TaMo3CN [Imm2], (100) surface, 4.3 Å film
functional: GGA-PBEsol
vacuum work function: 4.1 eV

Al3CuRu2(100) slab [#51], 10.4 Å thick film
functional: r2SCAN+SOC
vacuum work function: 4.8 eV

Al8Mo2Nb(100) slab [#12], 9.1 Å thick film
functional: HSE06
vacuum work function: 3.7 eV

AuV6, (10-10)-cut slab, approx. thickness: 10 Å, orientation: {541} (parent cubic basis), substitution: Mn for outermost V
functional: HSE06
vacuum work function: 4.5 eV

Pd2InGa [P4/mmm], (110) surface, 6.5 Å film
functional: r²SCAN
vacuum work function: 4.6 eV

NiCo2Te6 [#162], nanosheet, layer number N = 1
functional: r2SCAN+rVV10
vacuum work function: 5.1 eV

AlB2-type VB2(10-11) slab [#191], 3.9 Å thick film
functional: r2SCAN+D3(BJ)-ATM
vacuum work function: 4.8 eV
lab value: VB2 (P6/mmm): work function = 3.88 eV (probably effective work function, type uncertain, thermionic emission)

Pt4V(100) slab [#87], 9.2 Å thick film
functional: HSE06
vacuum work function: 5.1 eV

Cr3V(001) slab [#63], 6.0 Å thick film
functional: GGA-PBEsol
vacuum work function: 4.9 eV

Al3PtMg3Ge2(10-10) slab [#189], 11.7 Å thick film
functional: r2SCAN+SOC
vacuum work function: 3.9 eV

PdCoLaP2(110) slab [#129], 6.2 Å thick film
functional: r2SCAN+rVV10
vacuum work function: 3.9 eV

BiSb3Se4Te2, As replacing Te (AsTe) (next to 1 Bi and 5 Sb) in a sheet, site fraction 1/4
functional: r²SCAN
remark: doubtful
vacuum work function: 5.7 eV

Al2Sc2La(100) slab [#127], 12.8 Å thick film
functional: r2SCAN+D3(BJ)-ATM+SOC
vacuum work function: 4.0 eV

NiSe, (0001)-cut slab, approximately 8 Å thick, with Te on the outermost Se sites
functional: TM
vacuum work function: 4.1 eV

Ga2PdLaSi(010) slab [#44], 12.6 Å thick film
functional: HSE06
vacuum work function: 3.8 eV

GaZn2Y(10-10) slab [#194], 3.7 Å thick film
functional: r²SCAN
vacuum work function: 3.4 eV

perovskite SrIrO3 [Pnma], (100) surface, 5.6 Å film
functional: LDA
remark: doubtful
vacuum work function: 4.4 eV
lab value: SrIrO3 (orthorhombic perovskite, Pnma): work function = 5.3 eV (film, XPS secondary electron cut-off)

Mg5Ga2 [C2/c], (001) surface, 11.3 Å film
functional: r²SCAN
vacuum work function: 3.9 eV

PbPdLa(10-10) slab [#189], 6.7 Å thick film
functional: HSE06
vacuum work function: 2.9 eV

Ta3W2C5 [Immm], (001) surface, 15.5 Å film
functional: HSE06
vacuum work function: 4.5 eV

Mo2Hf2C3(001) slab [#12], 15.6 Å thick film
functional: HSE06
vacuum work function: 3.9 eV

NbZrO4(001) slab [#12], 19.2 Å thick film
functional: GGA-PBEsol
remark: doubtful: a missing or small moment may come from starting with too little spin, or none
vacuum work function: 2.6 eV

Ni4Pt4Co(100) slab [#139], 15.8 Å thick film
functional: r2SCAN+rVV10
vacuum work function: 4.8 eV

Ta4N5, (100)-cut slab, approximately 14 Å thick, with O on the outermost N sites
functional: r²SCAN
vacuum work function: 3.1 eV